α-TiO (space group C2/m), +2% biaxial strain in the (001) plane by DFT (r2SCAN) → volume 11.0 Å³ per atom; vs experiment: unstrained TiO (C2/m): volume = 10.80 Å³/atom (diffraction)
spinel cadmium indium oxide (space group Fd-3m), +2.4% biaxial strain in the (001) plane, other dimensions held by DFT (PBE) → mean distance to the closest neighbouring atom 2.238 Å, smallest first-neighbour distance of oxygen 2.230 Å, longest center-to-vertex distance in the O coordination polyhedron 2.281 Å
VPtTe4 (space group P2/m) by PBE+D3(BJ) → magnetization M 0.27 Bohr magnetons per atom
Mo2SSe2Te (space group P3m1), +1.5% biaxial strain in the (0001) plane by PET-MAD-S 1.6+D3(BJ) (machine-learned potential) → strain-induced change in total energy 4.879 meV/atom, mean biaxial stress (tension positive) 2.559 GPa
ordered HfSi0.5Ge0.5O4 (space group P2/m) by DFT (PBEsol) → hole effective mass (harmonic mean over directions) 1.681 m_0, VRH shear modulus G 124.5 GPa, Young's modulus (Voigt–Reuss–Hill average) 318.6 GPa, VRH Poisson's ratio 0.280, polycrystalline longitudinal sound velocity 7.266 km/s
PtAg3 (space group Pm-3m) by vdW-DF2 → C44 37.19 GPa, VRH Poisson's ratio 0.373, polycrystalline longitudinal sound velocity 3.261 km/s, polycrystalline transverse sound velocity 1.467 km/s, Debye temperature Θ_D from the average sound velocity 183.4 K
ScAl3O6 (space group R3) by DFT (PBE) (remark: doubtful: it includes the strain energy of another functional's geometry) → formation energy from the elements -2.99 eV per atom
NaAuCl2 (space group P4/mmm) by TPSS (remark: doubtful) → density of states N(E) averaged over approximately E_F ± 0.2 eV 0.136 states/eV per atom
YSc6InN8 (space group Pmm2), +1.5% biaxial strain in the (001) plane by DFT (LDA) → theoretical direct band gap 0.238 eV
soda niter (NaNO3), -0.5% uniaxial strain along [11-20] by DFT (PBE) → strain-induced change in total energy 0.039 meV/atom, uniaxial stress (tension positive) -0.192 GPa
calcite-type indium orthoborate, -4.5% biaxial strain in the (10-10) plane, other dimensions held by DFT (r2SCAN) → hole effective mass (harmonic mean over directions) 1.339 m_0, mean biaxial stress (tension positive) -21.65 GPa
NiZnAl2 (space group P21/m), -1% biaxial strain in the (010) plane by DFT (PBE) → cell parameter a 6.184 Å, b 2.960 Å, lattice parameter c 6.240 Å, volumetric mass density 5.189 g/cm^3, mean distance to the closest neighbouring atom 2.457 Å, smallest first-neighbour distance of nickel 2.401 Å
Co2PI (space group P-6m2), on the lattice of Fe2PI by PW91 → density of states N(E) averaged over approximately E_F ± 0.2 eV 1.400 states/eV per atom, mean Fermi velocity ⟨v_F⟩ 1.687 10⁵ m/s, spin polarisation of the electronic states near the Fermi level -62.77 %, max. atomic spin moment m_s 0.822 Bohr magnetons
ScInO3 (space group R32), -1% biaxial strain in the (0001) plane by DFT (PBE) → average electron effective mass 0.35 m_0
ordered CdSe0.4Te0.6 (space group C2/m) by DFT (r2SCAN) → cell parameter a 13.24 Å, b 5.944 Å, lattice parameter c 9.372 Å, volumetric mass density 6.995 g/cm^3, mean distance to the closest neighbouring atom 2.872 Å, β (conventional cell) 134.8 degrees
ZrSSe, atomically thin sheet, on the lattice of SnSSe by DFT (r2SCAN) → electron affinity χ 5.15 eV
LaAl2BiO6 (space group R32) by PET-OMat-S (machine-learned potential) (remark: without LO-TO splitting) → top zone-centre optical mode 712 cm-1
BP (boron monophosphide) (space group P-6m2), +2% biaxial strain in the (0001) plane by rev-vdW-DF2 (remark: without LO-TO splitting) → top zone-centre optical mode 894 cm-1; vs experiment: unstrained BP (zinc blende, F-43m): highest zone-centre phonon = 794 cm⁻¹ (300 K, Raman scattering)
NdOBr (neodymium oxide bromide) (space group Cmme), +1.5% uniaxial strain along [100], other dimensions held by DFT (PBEsol) (remark: doubtful: the gap is so narrow that the bands may be inverted) → hole effective mass (harmonic mean over directions) 8.486 m_0
Hf2Cd (space group I4/mmm) by DFT (r2SCAN) → lowest zone-centre optic mode frequency (negative when imaginary) 85.46 cm-1
ordered Hf0.25Zr0.5Ti0.25N (space group Pmm2), -0.75% uniaxial strain along [100] by DFT (PBE) → volume 11.4 Å³ per atom
CoPtAl2 (space group Imm2) by MACE-MPA-0 (machine-learned potential) → volume 13.2 Å³ per atom
layered Li2MnO3, -3% biaxial strain in the (001) plane by vdW-DF → magnetization M 0.00 Bohr magnetons per atom
AsSbSTe2, atomically thin sheet, +0.8% biaxial strain in its plane by r2SCAN+D3(BJ) → theoretical band gap 0.95 eV
NaCl-type caesium fluoride by DFT (PBEsol) (remark: without LO-TO splitting) → top zone-centre optical mode 115 cm-1; vs experiment: CsF (Fm-3m): highest zone-centre phonon = 127 cm⁻¹ (film, far-infrared transmission)
ordered GeS0.25Se0.75 (space group Pm), +1% uniaxial strain along [100] by DFT (PBEsol) → theoretical direct band gap 0.890 eV
Heusler compound CrRu2Si by DFT (r2SCAN) (remark: not the ground state) → max. atomic spin moment m_s 2.231 Bohr magnetons
Al2AsP (space group R3m) by DFT (PBEsol) → volumetric mass density 3.064 g/cm^3, mean distance to the closest neighbouring atom 2.393 Å, cell parameter a 3.942 Å, lattice parameter c 19.32 Å, mean bond length between the As site and its 4 nearest neighbours 2.439 Å
ordered Ge0.875Si0.125 (space group P3m1) by Tersoff (force field) → volume 22.3 Å³ per atom
LaY4N5 (space group R-3m) by DFT (r2SCAN) → average electron effective mass 0.21 m_0
NiCd4 (space group I4/mmm) by WC → density of states N(E) averaged over approximately E_F ± 0.2 eV 0.467 states/eV per atom
ordered CoGa0.5Al0.5 (space group P4/mmm) by DFT (PBE) → lowest zone-centre optic mode frequency (negative when imaginary) 184.0 cm-1